At the GGA-PBEsol level, HgZnSe2 in P3m1 (-1% uniaxial strain along [0001]) shows a lattice constant a of 4.158 Å, a lattice constant c of 6.808 Å, a density of 6.905 g/cm³, a mean distance to the nearest neighbour of 2.498 Å, a shortest distance from Se to its first shell of neighbours of 2.434 Å and a longest distance from Se to its first shell of neighbours of 2.623 Å.

Experiment gives unstrained NaOH (Cmcm) a density of 2.03 g/cm³. At the GGA-PBEsol level, monoclinic sodium hydroxide (-2% isotropic strain within the (001) plane) shows a lattice constant a of 3.339 Å, a lattice constant b of 3.303 Å, a lattice constant c of 5.705 Å, a density of 2.203 g/cm³, a mean distance to the nearest neighbour of 1.425 Å and a shortest distance from H to its first shell of neighbours of 0.977 Å.

At the GGA-PBEsol level, trigonal Li₂Ag₄O₃ in P-3m1 (under 4 GPa) shows a lattice constant a of 3.026 Å, a lattice constant c of 13.50 Å, a density of 7.656 g/cm³, a mean distance to the nearest neighbour of 2.139 Å, a shortest distance from Li to its first shell of neighbours of 1.882 Å and a longest distance from Li to its first shell of neighbours of 1.882 Å.

According to GGA-PBEsol, trigonal W₂MoO₉ in P-3m1 has a lattice constant a of 5.377 Å, a lattice constant c of 6.585 Å, a density of 6.119 g/cm³ and a mean distance to the nearest neighbour of 1.899 Å.

Measurements on ZrO2 (Pca21) find a = 5.26, b = 5.068, c = 5.077 Å (diffraction, on the paper's own axes). Measurements on ZrO2 (phase not stated) find a density of 6.1 g/cm³ (ceramic, approximate value). According to GGA-PBEsol, polar orthorhombic zirconium dioxide has a lattice constant a of 5.258 Å, a lattice constant b of 5.054 Å, a lattice constant c of 5.073 Å, a density of 6.070 g/cm³, a mean distance to the nearest neighbour of 2.068 Å and a shortest distance from Zr to its first shell of neighbours of 2.037 Å.

According to rev-vdW-DF2, Ge2Ti2Te5 in P-3m1 (+1.5% biaxial strain in the (11-20) plane) has a lattice constant a of 3.848 Å, a lattice constant c of 18.82 Å, a density of 6.120 g/cm³, a mean distance to the nearest neighbour of 2.825 Å, a shortest distance from Ge to its first shell of neighbours of 2.918 Å and a longest distance from Ge to its first shell of neighbours of 2.925 Å.

At the PBE+D3(BJ) level, monoclinic In₄S₃Te₃ in Cm shows a lattice constant a of 19.12 Å, a lattice constant b of 4.034 Å, a lattice constant c of 7.019 Å, a density of 5.803 g/cm³, a mean distance to the nearest neighbour of 2.616 Å and a β of the conventional cell of 97.28 °.

In experiments on unstrained YNi2B2C (I4/mmm), a = 3.52 Å (approximate). According to GGA-PBEsol, tetragonal yttrium nickel borocarbide in I4/mmm (-1.5% isotropic strain within the (110) plane) has a lattice constant a of 3.499 Å, a lattice constant c of 10.15 Å, a density of 6.413 g/cm³, a mean distance to the nearest neighbour of 1.830 Å, a shortest distance from Ni to its first shell of neighbours of 2.042 Å and a longest distance from Ni to its first shell of neighbours of 2.042 Å.

According to PBE+D3(BJ), HfTiI8 in P2 (+0.5% uniaxial strain along [100]) has a lattice constant a of 6.924 Å, a lattice constant b of 8.221 Å, a lattice constant c of 7.059 Å, a density of 5.407 g/cm³, a mean distance to the nearest neighbour of 2.709 Å and a shortest distance from Ti to its first shell of neighbours of 2.579 Å.

When SnSO4 (Pnma) is measured, a = 8.799, b = 5.319, c = 7.115 Å (diffraction, on the paper's own axes) and the density is 4.15 g/cm³ (orthorhombic, 298 K). According to GGA-PBEsol, orthorhombic stannous sulfate in Pnma has a lattice constant a of 8.678 Å, a lattice constant b of 5.418 Å, a lattice constant c of 7.090 Å, a density of 4.279 g/cm³ and a mean distance to the nearest neighbour of 1.617 Å.

According to GGA-PBEsol, rhombohedral Pb₃Ge₂Se₅ in R-3m (under 1 GPa) has a lattice constant a of 4.119 Å, a lattice constant c of 51.10 Å, a density of 7.706 g/cm³, a mean distance to the nearest neighbour of 2.886 Å, a shortest distance from Se to its first shell of neighbours of 2.806 Å and a longest distance from Se to its first shell of neighbours of 3.015 Å.

At the GGA-PBEsol level, Ti3Nb2Al3 in P63/mcm shows a lattice constant a of 7.785 Å, a lattice constant c of 5.165 Å, a density of 5.027 g/cm³, a mean distance to the nearest neighbour of 2.650 Å, a shortest distance from Ti to its first shell of neighbours of 2.673 Å and a longest distance from Ti to its first shell of neighbours of 3.289 Å.

At the rev-vdW-DF2 level, trigonal Sn₃Ge₂C in P3m1 (-2.4% isotropic strain within the (0001) plane) shows a lattice constant a of 3.452 Å, a lattice constant c of 13.04 Å, a density of 6.333 g/cm³, a mean distance to the nearest neighbour of 2.367 Å, a shortest distance from Ge to its first shell of neighbours of 1.918 Å and a longest distance from Ge to its first shell of neighbours of 2.788 Å.

According to GGA-PBE, trigonal Ga₄PAs₃ in P3m1 (under 6 GPa) has a lattice constant a of 3.904 Å, a lattice constant c of 12.88 Å, a density of 5.221 g/cm³, a mean distance to the nearest neighbour of 2.385 Å, a shortest distance from Ga to its first shell of neighbours of 2.340 Å and a longest distance from Ga to its first shell of neighbours of 2.432 Å.

At the GGA-PBEsol level, orthorhombic Rh₂Co₃Cu₃Al₈ in Pmm2 shows a lattice constant a of 2.903 Å, a lattice constant b of 5.838 Å, a lattice constant c of 11.65 Å, a density of 6.633 g/cm³, a mean distance to the nearest neighbour of 2.492 Å and a shortest distance from Co to its first shell of neighbours of 2.451 Å.

At the GGA-PBE level, LaFe10Ga3C in Fmm2 shows a lattice constant a of 11.76 Å, a lattice constant b of 11.86 Å and a lattice constant c of 11.51 Å.

According to r2SCAN meta-GGA, Sr2NbSnO6 in P4/mmm has a lattice constant a of 5.750 Å, a lattice constant c of 4.052 Å, a density of 5.985 g/cm³ and a mean distance to the nearest neighbour of 2.197 Å.

According to r2SCAN meta-GGA, monoclinic Ta₂Nb₃TiC₆ in Pm (-2.4% axial strain in the [010] direction) has a lattice constant a of 5.479 Å, a lattice constant b of 3.076 Å, a lattice constant c of 7.763 Å, a density of 9.655 g/cm³, a mean distance to the nearest neighbour of 2.199 Å and a shortest distance from Ta to its first shell of neighbours of 2.197 Å.

At the GGA-PBEsol level, tetragonal Cr₃SnP in P-42₁m (remark: doubtful) shows a lattice constant a of 5.510 Å, a lattice constant c of 4.820 Å, a density of 6.938 g/cm³ and a mean distance to the nearest neighbour of 2.337 Å.

According to GGA-PBE, orthorhombic PZT 50/50 in Amm2 has a lattice constant a of 4.027 Å, a lattice constant b of 8.028 Å, a density of 7.515 g/cm³ and a mean distance to the nearest neighbour of 2.039 Å.

According to r2SCAN meta-GGA, MgCdW2O8 in P2 (+1.2% uniaxial strain along [001]) has a lattice constant a of 4.839 Å, a lattice constant b of 5.786 Å, a lattice constant c of 5.092 Å, a density of 7.367 g/cm³, a mean distance to the nearest neighbour of 1.899 Å and a shortest distance from Mg to its first shell of neighbours of 2.108 Å.

At the PBE+D3(BJ) level, monoclinic W₄S₇Se in Pm (-1% axial strain in the [010] direction) shows a lattice constant a of 5.495 Å, a lattice constant b of 3.136 Å, a lattice constant c of 12.24 Å, a density of 8.174 g/cm³, a mean distance to the nearest neighbour of 2.413 Å and a shortest distance from Se to its first shell of neighbours of 2.522 Å.

According to GGA-PBE, orthorhombic Pb₂HfTiO₆ in Pmm2 (+1.5% axial strain in the [010] direction) has a lattice constant a of 4.047 Å, a lattice constant b of 8.132 Å, a lattice constant c of 4.245 Å, a density of 8.756 g/cm³, a mean distance to the nearest neighbour of 2.060 Å and a shortest distance from Ti to its first shell of neighbours of 1.766 Å.

According to GGA-PBE, tetragonal SrCaTa₂O₆ in I-42m has a lattice constant a of 5.667 Å, a lattice constant c of 8.131 Å, a density of 7.448 g/cm³ and a mean distance to the nearest neighbour of 2.150 Å.

At the DFT-LDA level, MgZnSe2 in P63mc (at 2 GPa) shows a lattice constant a of 3.999 Å, a lattice constant c of 13.16 Å, a density of 4.512 g/cm³, a mean distance to the nearest neighbour of 2.425 Å, a shortest distance from Mg to its first shell of neighbours of 2.479 Å and a longest distance from Mg to its first shell of neighbours of 2.524 Å.

At the GGA-PBE level, monoclinic GaAl₂As₂Sb in Cm shows a lattice constant a of 13.82 Å, a lattice constant b of 4.173 Å, a lattice constant c of 5.894 Å, a density of 4.268 g/cm³, a mean distance to the nearest neighbour of 2.516 Å and a β of the conventional cell of 115.2 °.

When ZrFe6Ge6 (P6/mmm) is measured, a = 5.041, c = 8.027 Å (2 K, powder neutron diffraction). According to GGA-PBE, ZrFe6Ge6 in P6/mmm (spins ferromagnetic) has a lattice constant a of 5.064 Å, a lattice constant c of 8.099 Å, a density of 7.960 g/cm³ and a mean distance to the nearest neighbour of 2.525 Å.

As measured, Hf3Ni2Si3 (Cmcm) has a = 3.831, b = 9.862, c = 13.003 Å (diffraction, on the paper's own axes). As measured, unstrained Hf3Ni2Si3 (orthorhombic, Cmcm) has a density of 9.97 g/cm³ (X-ray density, X-ray diffraction). According to r2SCAN meta-GGA, orthorhombic Hf₃Ni₂Si₃ in Cmcm (+0.8% isotropic strain within the (010) plane) has a lattice constant a of 3.851 Å, a lattice constant b of 9.718 Å, a lattice constant c of 12.95 Å, a density of 10.11 g/cm³, a mean distance to the nearest neighbour of 2.450 Å and a shortest distance from Ni to its first shell of neighbours of 2.268 Å.

According to GGA-PBEsol, rhombohedral GaAlN₂ in R3m (-0.75% axial strain in the [11-20] direction) has a lattice constant a of 3.139 Å, a lattice constant c of 15.38 Å, a density of 4.759 g/cm³, a mean distance to the nearest neighbour of 1.903 Å, a shortest distance from Ga to its first shell of neighbours of 1.932 Å and a longest distance from Ga to its first shell of neighbours of 1.956 Å.

According to GGA-PBEsol, rhombohedral Zn₂GeHfO₆ in R3 (-0.8% isotropic strain within the (0001) plane) has a lattice constant a of 5.132 Å, a lattice constant c of 13.88 Å, a density of 7.519 g/cm³, a mean distance to the nearest neighbour of 1.945 Å, a shortest distance from Zn to its first shell of neighbours of 1.995 Å and a longest distance from Zn to its first shell of neighbours of 2.237 Å.

According to GGA-PBEsol, rhombohedral Pd₃In₂PCl in R3m (under 5 GPa) has a lattice constant a of 5.600 Å, a lattice constant c of 13.64 Å, a density of 8.272 g/cm³, a mean distance to the nearest neighbour of 2.425 Å, a shortest distance from Pd to its first shell of neighbours of 2.260 Å and a longest distance from Pd to its first shell of neighbours of 2.818 Å.

At the GGA-PBEsol level, monoclinic Ti₃SiSe₈ in C2/m (-0.8% isotropic strain within the (100) plane) shows a lattice constant a of 11.14 Å, a lattice constant b of 7.073 Å, a lattice constant c of 6.214 Å, a density of 5.450 g/cm³, a mean distance to the nearest neighbour of 2.473 Å and a shortest distance from Ti to its first shell of neighbours of 2.465 Å.